Q: What does optB88-vdW give for Mg3HgO4 [C2/m]?
A: The computed smallest direct gap is 1.304 eV.

Task: estimate the HSE result for ordered Mg0.5Zn0.5SnAs2 [I-4] ((100) plane strained biaxially by +2%, remaining dimensions unchanged).
Answer: computed smallest direct gap 0.720 eV, energy relative to the unstrained cell 7.996 meV/atom and mean in-plane stress, positive in tension 2.367 GPa

Q: What does HSE give for KAs4O6Br [P6/mmm]?
A: The computed smallest direct gap is 4.537 eV.

Task: estimate the MN12-SX result for HfV2O4 [Imma].
Answer: computed smallest direct gap 3.907 eV and largest spin moment on one atom 2.526 μB

Task: estimate the PBE0 result for CdAsO2Cl [P21/m] (using the CdSbO2Cl cell parameters).
Answer: computed smallest direct gap 4.189 eV

Q: What does LDA give for aluminum vanadate (AlVO4) [F-43m] (biaxial ε_∥ = +1%, (001) plane)?
A: The computed smallest direct gap is 3.537 eV.

Task: estimate the LDA result for MgGa2S3Se [P1].
Answer: computed smallest direct gap 2.448 eV

Task: estimate the HSE result for In2GaN3 [Imm2].
Answer: computed smallest direct gap 1.053 eV

Q: What does M06-SX give for P2SSe2 [R-3m] (using the As2SSe2 cell parameters)?
A: The computed smallest direct gap is 1.073 eV.

Task: estimate the HSE result for orthorhombic tridymite (SiO2) [C2221].
Answer: computed smallest direct gap 7.430 eV
In experiments on SiO2 (P42/mnm), the optical gap is 8.75 eV (single crystal, 290 K, optical absorption threshold).

Task: estimate the r²SCAN result for Ga3AlSbAs3 [Amm2].
Answer: computed smallest direct gap 0.695 eV

Q: What does MS0 give for ordered Sn0.4Ge0.6S0.4Se0.6 [R3m] (at a pressure of 1 GPa) (remark: doubtful: the gap is so narrow that the bands may be crossed or inverted)?
A: The computed smallest direct gap is 0.360 eV.

Task: estimate the M08-SO result for RaSrBr4 [R-3m] (biaxial ε_∥ = +2%, (0001) plane).
Answer: computed smallest direct gap 6.620 eV

Q: What does GW (G0W0@r²SCAN) give for Sc2Se2Te [Immm] (biaxial ε_∥ = +0.5%, (100) plane)?
A: The computed smallest direct gap is 2.494 eV.

Task: estimate the HSE result for Mg2LiInSe4 [Cm].
Answer: computed smallest direct gap 2.256 eV

Task: estimate the TASK result for Au2GaAlO4 [Pnnm].
Answer: computed smallest direct gap 1.142 eV

Q: What does HSE12 give for NaScS2 [P-3m1]?
A: The computed smallest direct gap is 4.029 eV.

Q: What does HSE06+D3(BJ) give for ordered W0.25Mo0.75S0.25Se1.75 [P3m1]?
A: The computed smallest direct gap is 1.419 eV.

Q: What does DD-r²SCANH give for ScIn2N3 [Cmc21] (on the lattice of ScGa2N3)?
A: The computed smallest direct gap is 2.963 eV.

Task: estimate the N12-SX result for Cu2GaBS4 [I-42m].
Answer: computed smallest direct gap 1.921 eV

Q: What does HSE give for Ag2LiInBr2Cl4 [P1]?
A: The computed smallest direct gap is 3.030 eV.

Q: What does M08-HX give for ordered GaTe0.75Se0.25 [P3m1] (at a pressure of 4.5 GPa)?
A: The computed smallest direct gap is 3.566 eV.

Q: What does ωB97X give for CuTlSe2 [P-4m2] (using the CuInSe2 cell parameters)?
A: The computed smallest direct gap is 3.605 eV.

Q: What does SOGGA11-X give for YTlGeBr6 [P312]?
A: The computed smallest direct gap is 5.910 eV.